DFT results

crystal & symmetry & case & theory & mean atomic volume [A^3/atom] & experimental value \\
\hline
Cu₂Ni & No. 164 & - & LDA & 10.6 & - \\
MgO₃Zn₂ & No. 71 & - & r²SCAN & 9.6 & - \\
GaI₄LiNa₂ & No. 139 & - & PET-OMat-S (machine-learned potential) & 33.8 & - \\
Si₂Ta & No. 63 & - & CHGNet 0.3.0 (machine-learned potential) & 15.0 & Si2Ta (P6422): volume = 14.47 Å³/atom (diffraction) \\
HfSe₂Te₂Zr & No. 164 & - & optB88-vdW & 28.6 & - \\
Tl2ZrCl4IBr & Cm & +1.5% biaxial strain in the (001) plane & PBEsol & 31.0 & - \\
Mg₂O₆SiSn & No. 146 & - & rigid-ion Morse (force field) & 10.3 & - \\
Ni₃PtSi₈ & No. 221 & - & OFR2 & 13.8 & - \\
Be₄CdS₂Se₃ & No. 44 & - & mBEEF & 17.9 & - \\
HfNb₈Ti & No. 65 & +4.5% isotropic strain within the (010) plane & HSE03 & 18.7 & - \\
Pd2AgZn & P4/mmm & - & HSE06 & 15.2 & - \\
Zn6TiO8 & Fm-3m & +1.5% uniaxial strain along [111] & PBEsol & 10.3 & - \\